| compound | space group | system | theory | remark | result | experiment |
|---|---|---|---|---|---|---|
| RbCdBO₃ | P2₁3, #198 | - | r²SCAN+rVV10 | - | E_f -2.1 eV atom⁻¹ | - |
| Hf2N2Te | P-3m1 | - | PBEsol | - | total magnetic moment per atom 0.0 Bohr magnetons per atom | - |
| Ni3Ga4Sb | R3m | - | r²SCAN | - | E_f -0.3 eV atom⁻¹ | - |
| Ba₂CuTaNb₂O₁₀ | P4/mmm, #123 | - | r²SCAN | - | total magnetic moment per atom 0.0 Bohr magnetons per atom | - |
| Cd15Zn16AlPTe31 | P1 | - | HSEsol | - | E_f -0.5 eV atom⁻¹ | - |
| Be4GeAs4 | P-43m | - | r²SCAN | - | E_f -0.1 eV atom⁻¹ | - |
| V₃(PO₄)₂ (vanadium(II) phosphate) | Cmce, #64 | - | r²SCAN+U | - | largest site-resolved magnetic moment 2.19 Bohr magnetons; magnetization 0.00 T; energetic preference for ferromagnetism over the lowest-lying alternative ordering -207 meV per magnetic atom | - |
| BP (boron monophosphide) | P6₃mc, #186 | - | r²SCAN+rVV10 | - | D_calc 2.99 g/cm^3; energy relative to competing phases -302 meV/atom; crystal binding energy relative to isolated atoms 5.42 eV atom⁻¹ | BP (F-43m): cohesive energy = 984 kJ/mol (heats of formation); BP (sphalerite, F-43m): density = 2.97 g/cm³ (theoretical (X-ray) density) |
| Ir₂MnSi | I4/mmm, #139 | - | r²SCAN | - | total magnetic moment per atom 0.0 Bohr magnetons per atom | - |
| Ti₃Si₅O₁₆ | P1, #1 | - | r²SCANh | - | calculated VBM–CBM gap 4.8 eV | - |
| AlTaO₄ (aluminium tantalate) | P4̄2₁m, #113 | - | HSE06 | - | calculated VBM–CBM gap 4.4 eV | - |
| Li₂HgSiO₄ | Pnma, #62 | - | HSE06 | - | calculated VBM–CBM gap 2.8 eV | - |
| LiCoP | P-62m | face: (0 0 1) | r²SCAN+rVV10 | - | {0001} Wulff area fraction 1 % | - |
| Mg4TeSe3 | R-3m | - | G0W0@r²SCAN (with r²SCAN's spin-orbit coupling added) | - | calculated spin-orbit-corrected G0W0 minimum direct gap 2.52 eV; calculated energy difference between the lowest direct and fundamental quasiparticle gaps (G₀W₀ including spin–orbit coupling) 0.85 eV | - |
| Al₆GeTcSi₁₆O₄₂(O₂)₃ | P1, #1 | - | r²SCAN+rVV10 | - | volume per atom 12 Å³/atom | - |
| (210) MgCdTe₂ surface | P4̄m2, #115 | - | r²SCAN | - | E_surf 0.4 J m-2 | - |
| Sr₅Cu₁₂HgSi₆Se₂₄ | C2, #5 | - | r²SCAN | - | D_calc 5.03 g/cm^3; energy relative to competing phases 49 meV/atom; crystal binding energy relative to isolated atoms 3.77 eV atom⁻¹; electronic density of states at the Fermi level N(E_F) 0.19 per eV per atom | - |
| LaThNiCuSi₂ | P3m1, #156 | - | r²SCAN | - | K_0 103 GPa | - |
| Li₂YSiN₃ | C2/m, #12 | - | r²SCAN | - | D_calc 3.65 g/cm^3; energy relative to competing phases 77 meV/atom; crystal binding energy relative to isolated atoms 5.04 eV atom⁻¹ | - |
| (101̄7) Cu₂CdGe₃S₈ surface | R3̄m, #166 | - | r²SCAN | - | E_surf 0.4 J m-2 | - |
| Li₂MnN | P6/mmm, #191 | - | r²SCAN | - | E_f -0.5 eV atom⁻¹ | - |
| (1̄11) Ca₃Al₂Te₂O₁₂ surface | P1, #1 | - | r²SCAN | may be polar | E_surf 1.5 J m-2 | - |
| CaYAlO4 | I4mm | - | an estimate of Ce³⁺'s light (r²SCAN+U ΔSCF and a learned potential's force constants) | - | predicted Stokes shift ΔS of the Ce³⁺ activator 0.47 eV; predicted full width at half maximum of each of the two Ce³⁺ emission sub-bands at 300 K 292 meV | - |
| Pt₃Au | P4/mmm, #123 | - | r²SCAN | - | volume per atom 16 Å³/atom | - |